| Compound | Symmetry | expt. | Method | Cell parameter along the b axis [Å] | c [Å] | Mass per unit volume [g/cm^3] | Mean distance to the closest neighbouring atom [Å] | Ag–neighbour distance averaged over the 2 closest atoms [Å] |
|---|---|---|---|---|---|---|---|---|
| AgNCO | P2_1/m | a = 5.474, b = 6.378, c = 3.417 Å (neutron powder diffraction, on the paper's own axes), density = 4 g/cm³ (293 K) | rev-vdW-DF2 | 5.796 | 5.781 | 4.037 | 1.439 | 2.141 |